fluorite-type gold dialuminide
functional: DFT-r2SCAN
V/N: 18.1 Å^3/atom
expt.: volume = 18.00 Å³/atom (diffraction)

Sc2ZnSnO6 [#146]
functional: DFT (LDA)
remark: doubtful: it includes the strain energy of another functional's geometry
ΔEf: -2.80 eV atom⁻¹

Ba2LaRuO6 [#148], -1.5% biaxial strain in the (0001) plane
functional: DFT (LDA)
remark: not the ground state
maximum site-projected spin moment: 1.838 Bohr magnetons
expt.: unstrained Ba2LaRuO6 (P-1): ordered moment = 1.96 μB (powder, for Ru, neutron diffraction)

Ga5AlN2Sb4 [#156]
functional: DFT-r2SCAN
lowest zone-centre optic mode frequency (negative when imaginary): -72.22 cm-1